First-principles data

| compound | symmetry | case | expt. | theory | result |
|---|---|---|---|---|---|
| tetragonal KCaInSb2 | No. 119 | - | - | r²SCAN+rVV10 | density ρ 4.22 g/cc; E_coh 2.95 eV atom⁻¹ |
| AgAlO2 | P63/mmc | - | volume 11.09 Å³/atom (diffraction) | r2SCAN meta-GGA | average volume per atom 11.0 A^3/atom |
| LaMn2Au4 | I4/mmm | - | - | r2SCAN meta-GGA | average volume per atom 19.4 A^3/atom |
| monoclinic CrVICl3 | No. 15 | - | - | r²SCAN+U+rVV10 | density ρ 3.59 g/cc; decomposition energy (negative if stable) 83 meV atom⁻¹ |
| rhombohedral MgHfO3 (magnesium hafnate) | No. 161 | - | - | r2SCAN meta-GGA | average volume per atom 11.4 A^3/atom |
| tetragonal Tl2MnPdF6 | No. 123 | - | - | r²SCAN+U | formation energy from the elements -2.14 eV atom⁻¹ |
| orthorhombic ordered In0.5Al0.5Cl2 | No. 62 | - | - | HSE06 hybrid DFT | calculated Eg^dir 4.90 eV |
| Cs3ReO5 | Cmcm | - | - | r²SCAN+rVV10 | density ρ 5.86 g/cc; decomposition energy (negative if stable) -116 meV atom⁻¹; E_coh 4.76 eV atom⁻¹ |
| Sr2Mn5As4F2 | P-4m2 | transition: Curie | - | r²SCAN fit to orders, Monte Carlo | TC (energy-mapping method) 522 K |
| BaReO3Cl3 | Pc | - | - | r²SCAN+rVV10 | net spin moment 0.00 μB per atom |
| rhombohedral Ca2Ir3Al | No. 166 | - | - | r2SCAN meta-GGA | average volume per atom 17.8 A^3/atom |
| cubic CsTlMnCl6 | No. 216 | - | - | r²SCAN+U | max. atomic moment 4.42 μB; saturation magnetization 0.00 T; energy advantage of parallel spin alignment over the best alternative arrangement -42 meV per magnetic atom |
| triclinic CuMn12Cl26 | No. 2 | - | - | r²SCAN+U | average volume per atom 23.1 A^3/atom |
| hexagonal RbMgP | No. 194 | - | - | r²SCAN+rVV10 | average volume per atom 29.4 A^3/atom |
| Pb2(BF4)IF2 | Cm | - | - | optB86b-vdW | formation energy from the elements -2.38 eV atom⁻¹ |
| LaRh4Pb12 | Im-3 | - | - | r2SCAN meta-GGA | calculated band gap Eg 0.00 eV |
| tetragonal Mn2CrCl6 | No. 136 | - | - | r²SCAN+U | max. atomic moment 4.45 μB; saturation magnetization 0.00 T; energy advantage of parallel spin alignment over the best alternative arrangement -23 meV per magnetic atom |
| rhombohedral NaVF3 | No. 161 | start: HSE06 | - | G0W0 from HSE06 | G0W0 quasiparticle band gap with an HSE06 starting point 5.81 eV; smallest same-spin direct gap from G0W0 on top of HSE06 5.85 eV; CBM exchange splitting (G0W0, HSE06 starting point) 0.00 eV; exchange splitting of the valence band maximum from G0W0 on top of HSE06 0.00 eV |
| cubic LuIr | No. 225 | - | LuIr (Pm-3m): formation enthalpy -171 kJ/mol (298 K, high temperature calorimetry) | r2SCAN meta-GGA | formation energy from the elements -0.46 eV atom⁻¹ |
| orthorhombic K2TiOS2 | No. 36 | no spin | - | GGA-PBE | average volume per atom 28.2 A^3/atom |
| triclinic ordered PdBr0.4Cl1.6 | No. 2 | - | - | r²SCAN+rVV10 | average volume per atom 22.6 A^3/atom |
| GeNBr | Pca21 | - | - | r²SCAN+D4 | calculated band gap Eg 3.14 eV |
| InVO4 | I-4 | - | - | r2SCAN meta-GGA | net spin moment 0.00 μB per atom |
| tetragonal SiO2 (silicon dioxide) | No. 115 | - | - | r2SCAN meta-GGA | net spin moment 0.00 μB per atom |